Simulation summary

DFT (r2SCAN) gives Mn₂Fe₅AuN₇ (R3m, no. 160) a formation enthalpy of -0.17 eV per atom.
r2SCAN+rVV10 predicts that the (310) surface of In₃AsTe₃ (Cm, no. 8) has a surface energy γ of 0.53 J/m^2.
DD-r2SCANH with spin-orbit coupling gives TaCu₃Po₃Se (R3m, no. 160) a calculated energy band gap of 1.22 eV.
DFT (r2SCAN) predicts that the (101) surface of Li2TiN2 (I41/acd) has a surface energy γ of 1.10 J/m^2.
hybrid DFT (HSE06) gives Ba₄SnO₆ (R-3c, no. 167) a calculated direct band gap of 4.13 eV and a calculated SOC-corrected band gap of 4.12 eV.
r2SCAN+rVV10 predicts that LiNiCuZnSb₂ (I2₁2₁2₁, no. 24) has a modulus of rigidity of 37 GPa and a Young's modulus E of 98 GPa.
DFT (LDA) predicts that Zn₆Sc₅N₉ (R-3m, no. 166) has a magnetic moment of 0.00 μ_B/atom.
DFT (r2SCAN) predicts that Rb₃SrIO₆ (C2/c, no. 15) has a ρ_calc of 4.47 g/cc, an E_compound − E_competing phases of 25 meV/atom and a cohesive energy of 3.59 eV per atom.
DFT (r2SCAN) predicts that LiCe₂Os₃ (C2/m, no. 12) has a compression modulus of 127 GPa.
r2SCAN+rVV10 predicts that nitrate of soda (P4₃32, no. 212) has a mean atomic volume of 24.0 Å³ per atom. When NaNO3 (R-3c) is measured, the volume is 12.28 Å³/atom (diffraction).
r2SCAN+rVV10 gives In₂Ga₄S₉ (Cmc2₁, no. 36) a mean atomic volume of 21.5 Å³ per atom.
r2SCAN+U, scaled to measurement gives orthorhombic magnesium silicon nitride (Pna2₁, no. 33) an Eem(Mn²⁺) from r²SCAN+U of 2.20 eV.